DFT-HSE06 gives TiLa2Te (R-3m) (remark: not the ground state; doubtful) a formation energy of -0.62 eV/atom.
DFT-r2SCAN gives Al3InBSb5 (R3m) a mean atomic volume of 28.4 Å^3/atom.
PBEsol on HSE06 bands + spin-orbit coupling gives ScAlN2 (R-3m) (at 12 GPa) (remark: doubtful) an isotropically averaged electron mobility μe at 300 K of 675.0 cm2/V·s and a 300 K electron mobility along the crystallographic c-axis of 722.2 cm2/V·s.
DFT-HSE06 gives full-Heusler AlFe2Nb (-1% biaxial strain in the (110) plane) a theoretical energy band gap of 1.03 eV.
DFT-r2SCAN predicts that Cu2CaP2 (P-3m1) has a crystal density of 4.396 g/cc, a ⟨dNN⟩ of 2.434 Å, a lattice parameter a of 3.850 Å and an average distance from the Cu site to its 4 nearest neighbors of 2.322 Å.
DFT-r2SCAN gives Cu2AuSbS4 (I-42m) (-1% uniaxial strain along [001]) a mean atomic volume of 20.6 Å^3/atom.
DFT-PBEsol predicts that Hg3Cd3Se2S4 (Cm) has a formation energy of -0.40 eV/atom.
PET-MAD-S 1.6 (machine-learned potential) gives Hg2Zn3CdS5Se (Cm) a bulk elastic modulus of 63 GPa.
As measured, Li2O (Fm-3m) has a volume of 8.26 Å³/atom (diffraction). DFT-r2SCAN predicts that Li2O (dilithium oxide) (P42/mnm) (started as P42/mnm) has a mean atomic volume of 9.4 Å^3/atom.
MACE-MPA-0 (machine-learned potential) gives SnCdSeO6 (P312) a mean atomic volume of 12.7 Å^3/atom.
DFT-r2SCAN predicts that Ni9SnMn2 (P-3m1) has a mean atomic volume of 11.7 Å^3/atom.
DFT-r2SCAN gives PbPt2Sc (Fm-3m) (on the lattice of ScCo2Pb) (remark: without LO-TO splitting) a highest-frequency Γ mode without LO–TO splitting of 262 cm^-1.
DFT-r2SCAN gives Cu2MgSrGe2 (P-3m1) a mean atomic volume of 19.0 Å^3/atom.
MS-B86bl predicts that IrPtSn4 (P4/mmm) has a mean atomic volume of 21.8 Å^3/atom.
r2SCAN+D3(BJ) predicts that Zr3SeTe5 (P3m1) (+1.6% biaxial strain in the (0001) plane, other dimensions held) has an electronic density of states near the Fermi level (within about 0.2 eV) of 0.167 states/eV per atom, a ΔE vs. the undeformed cell of 5.029 meV/atom and an average in-plane stress (σxx + σyy)/2 (tensile > 0) of 1.578 GPa.
OFR2 predicts that AlGa2BSb4 (P3m1) has a mean atomic volume of 25.9 Å^3/atom.